simple cubic BaBiO3, P = 2 GPa by LAK -> volume 17 Å³ per atom; vs experiment: BaBiO3 (C2/m) at ambient pressure: volume 16.42 Å³/atom (diffraction)
YCd2Al2 in I4/mmm by GGA-PBEsol -> volume 21 Å³ per atom